Calculated properties

With DFT (r2SCAN), we obtain for LiCuAl4 (113) [P4/mmm] a workfunction of 3.9 eV.
Calculations on Sc3GaC (310) [Pm-3m] with DFT (r2SCAN) yield a workfunction of 3.1 eV.
Calculations on Ag2ZnIn7 (103) [I4/mmm] with DFT (r2SCAN) yield a workfunction of 4.0 eV.
With DFT (r2SCAN), we obtain for Sc3NbBe4Si4 (10-14) [P-3m1] a workfunction of 4.2 eV.
Calculations on Ir (110) with DFT (r2SCAN) yield a workfunction of 5.2 eV. Measurements on it find a work function of 5.42 eV (single crystal, (110) face, recommended value from a review of measurements).
With DFT-PBEsol, we obtain for Ti2WRe (111) [Fm-3m] a workfunction of 4.1 eV.
With DFT-PBEsol, we obtain for VWTc2 (110) [Fm-3m] a workfunction of 4.8 eV.
Calculations on ScBeSi (11-24) [P6_3/mmc] with DFT (r2SCAN) yield a workfunction of 4.1 eV.
With r²SCAN+rVV10, we obtain for Ba2BiF2 (103) [I4/mmm] a workfunction of 3.1 eV.
Calculations on NaCl-type YTe (100) with DFT (r2SCAN) yield a workfunction of 3.2 eV.
With DFT (LDA), we obtain for TaCr2 (210) [Fd-3m] (no spin) a workfunction of 4.4 eV.
Calculations on the (221) surface of Hf8C3N2 [C2/m] with DFT (r2SCAN) yield a workfunction of 3.6 eV.
Calculations on Pd4ZnAl3 (111) [P4/mmm] with DFT (r2SCAN) yield a workfunction of 4.6 eV.
Calculations on TiV3O (001) [P4/nmm] with DFT (r2SCAN) yield a workfunction of 3.8 eV.
Calculations on GdCo2 (331) [Fd-3m] with DFT (r2SCAN) yield a workfunction of 3.2 eV.
Calculations on orthorhombic perovskite SrNbO3 (001) with DFT (r2SCAN) yield a workfunction of 2.7 eV.
With DFT (r2SCAN), we obtain for Os4AlSi3 (104) [P4/mmm] a workfunction of 5.1 eV.
Calculations on NbWTc2 (110) [Fm-3m] with DFT (r2SCAN) yield a workfunction of 4.6 eV.
Calculations on MoTc2C2 (10-13) [P6_3/mmc] with DFT (r2SCAN) yield a workfunction of 4.5 eV.
With DFT (r2SCAN), we obtain for the (110) surface of δ′-LiAl3 [Pm-3m] a workfunction of 4.0 eV.
With DFT (r2SCAN), we obtain for FeNi3B2 (130) [Fmm2] a workfunction of 5.0 eV.
Calculations on Ti2SiC MAX phase (10-10) with DFT (r2SCAN) yield a workfunction of 4.1 eV.
With r²SCAN+rVV10, we obtain for HfTa2N (110) [Immm] a workfunction of 4.6 eV.
Calculations on AcMg2Bi2 (01-11) [P-3m1] with r²SCAN+rVV10 yield a workfunction of 2.9 eV.
Calculations on Zr2ReCN (001) [P4/nmm] with DFT-PBEsol yield a workfunction of 2.0 eV.
Calculations on LaPd (211) [Pm-3m] with DFT (r2SCAN) yield a workfunction of 2.8 eV.
With DFT (r2SCAN), we obtain for the (102) surface of BaSrF [P4/nmm] a workfunction of 2.5 eV.
With DFT (r2SCAN), we obtain for Ru2AlGe (331) [Fm-3m] a workfunction of 4.6 eV.
Calculations on HfCu (110) [P4/nmm] with r²SCAN+D4 yield a workfunction of 4.3 eV.
Calculations on the (10-10) surface of KSiAs [P63mc] with r²SCAN+rVV10 yield a workfunction of 2.8 eV.
With DFT (r2SCAN), we obtain for the (011) surface of CaPt3O6 [Immm] a workfunction of 6.4 eV.
Calculations on the (01-15) surface of Sc4CO3 [R-3m] with DFT (r2SCAN) yield a workfunction of 2.5 eV.